CuScGe (space group P63mc, no. 186) | DFT (r2SCAN) | calculated density 6.16 g/cm^3 | energy relative to the most stable decomposition products -73 meV/atom | atomization energy per atom 4.64 eV per atom | Fermi-level density of states 0.12 per eV per atom
MgMn2Ru (space group F-43m) | DFT (r2SCAN) | net spin moment 0.00 Bohr magnetons per atom
La3CN (space group C2/m, no. 12) | hybrid DFT (HSE06) | computed VBM–CBM gap 0.00 eV
monoclinic FeLiBO3 (space group C2/c, no. 15) | r²SCAN+U | average volume per atom 9.8 Å^3/atom; vs expt.: FeLiBO3 (P21/c): volume = 9.70 Å³/atom (293 K, diffraction)